With PBEsol, we obtain for MgIn2 in I4/mmm, no. 139 (+1.5% strain applied along the [110] axis) a lattice constant a of 3.290 Å, a lattice constant c of 13.05 Å, a density of 5.973 g/cm³, a mean distance to the nearest neighbour of 3.121 Å, a shortest distance from In to its first shell of neighbours of 3.121 Å and a longest distance from In to its first shell of neighbours of 3.290 Å.
With r2SCAN, we obtain for Ta2Nb2Ru5Co in Cm, no. 8 (Cm site ordering, fraction of unlike pairs = 80%) a lattice constant a of 14.22 Å, a lattice constant b of 4.205 Å, a lattice constant c of 5.359 Å, a density of 12.29 g/cm³ and a mean distance to the nearest neighbour of 2.603 Å.
Calculations on VNiAs in Pnma (+2% uniaxial strain along [100]) with r2SCAN yield a lattice constant a of 6.285 Å, a lattice constant b of 3.486 Å, a lattice constant c of 7.090 Å, a density of 7.891 g/cm³, a mean distance to the nearest neighbour of 2.362 Å and a shortest distance from As to its first shell of neighbours of 2.277 Å.
Calculations on CaCoNi2Ga4 in R-3m, no. 166 ((10-10) biaxial strain, ε = -1.5%) with r2SCAN yield a lattice constant a of 4.025 Å, a lattice constant c of 26.58 Å, a density of 6.712 g/cm³, a mean distance to the nearest neighbour of 2.506 Å, a shortest distance from Co to its first shell of neighbours of 2.462 Å and a longest distance from Co to its first shell of neighbours of 2.482 Å.
With r2SCAN, we obtain for Ni4Ru3Al in Pmmm, no. 47 ((001) biaxial strain, ε = +0.75%) a lattice constant a of 3.665 Å, a lattice constant b of 3.666 Å, a lattice constant c of 7.195 Å, a density of 9.705 g/cm³, a mean distance to the nearest neighbour of 2.563 Å and a shortest distance from Al to its first shell of neighbours of 2.568 Å.
With HSE06+D3, we obtain for SbAlCl6 in C2/m, no. 12 a lattice constant a of 14.72 Å, a lattice constant b of 11.52 Å, a lattice constant c of 6.495 Å, a density of 2.325 g/cm³, a mean distance to the nearest neighbour of 2.206 Å and a β of the conventional cell of 110.4 °.
With r2SCAN, we obtain for In3Al2B2N7 in I4mm, no. 107 a lattice constant a of 3.249 Å, a lattice constant c of 27.54 Å, a density of 5.921 g/cm³, a mean distance to the nearest neighbour of 1.773 Å, a shortest distance from B to its first shell of neighbours of 1.349 Å and a longest distance from B to its first shell of neighbours of 1.524 Å.
Calculations on Ge3Si2C in Cm (at 3 GPa) with r2SCAN yield a lattice constant a of 12.18 Å, a lattice constant b of 3.591 Å, a lattice constant c of 5.180 Å, a density of 4.631 g/cm³, a mean distance to the nearest neighbour of 2.120 Å and a shortest distance from Ge to its first shell of neighbours of 2.002 Å.
With r²SCAN+rVV10, we obtain for zinc cyanamide in R-3m, no. 166 (+2% strain applied along the [1-100] axis) a lattice constant a of 3.265 Å, a lattice constant c of 13.99 Å, a density of 4.123 g/cm³, a mean distance to the nearest neighbour of 1.461 Å, a shortest distance from N to its first shell of neighbours of 1.229 Å and a longest distance from N to its first shell of neighbours of 1.229 Å.
Calculations on CaPb2S3 in I4/mmm, no. 139 with HSE06 yield a lattice constant a of 4.167 Å, a lattice constant c of 17.68 Å, a density of 5.957 g/cm³ and a mean distance to the nearest neighbour of 2.871 Å.
Calculations on Hf2S3Te in C2/m, no. 12 (+2% strain applied along the [010] axis) with r²SCAN+D3(BJ) yield a lattice constant a of 25.10 Å, a lattice constant b of 3.779 Å, a lattice constant c of 6.367 Å, a density of 6.508 g/cm³, a mean distance to the nearest neighbour of 2.583 Å and a shortest distance from Hf to its first shell of neighbours of 2.519 Å.
Calculations on NaLiTiF6 in P312, no. 149 with r2SCAN yield a lattice constant a of 5.077 Å, a lattice constant c of 4.541 Å, a density of 3.141 g/cm³ and a mean distance to the nearest neighbour of 1.940 Å.
With HSE06+D3, we obtain for nitrogen in C2221, no. 20 (remark: doubtful: two programs disagree under rev-vdW-DF2) a lattice constant a of 4.142 Å and a lattice constant c of 6.565 Å.
Calculations on mercurous sulfate in P2/c, no. 13 with r²SCAN+D3(BJ) yield a lattice constant a of 6.337 Å, a lattice constant b of 4.390 Å, a lattice constant c of 8.365 Å, a density of 7.104 g/cm³, a mean distance to the nearest neighbour of 1.688 Å and a β of the conventional cell of 92.40 °. In experiments on it, a = 6.277, b = 4.429, c = 8.36 Å (single crystal, 295 K, single-crystal X-ray diffraction, on the paper's own axes).
Calculations on Bi2AsSe2 in C2/m, no. 12 (external pressure of 2 GPa) with r²SCAN+D3(BJ) yield a lattice constant a of 10.94 Å, a lattice constant b of 4.105 Å, a lattice constant c of 12.77 Å, a density of 8.189 g/cm³, a mean distance to the nearest neighbour of 2.655 Å and a shortest distance from Bi to its first shell of neighbours of 2.669 Å.
Calculations on MnPtSe4 in C2/m with r²SCAN+rVV10 yield a lattice constant a of 12.63 Å, a lattice constant b of 3.671 Å, a lattice constant c of 6.317 Å, a density of 7.386 g/cm³, a mean distance to the nearest neighbour of 2.507 Å and a β of the conventional cell of 119.7 °.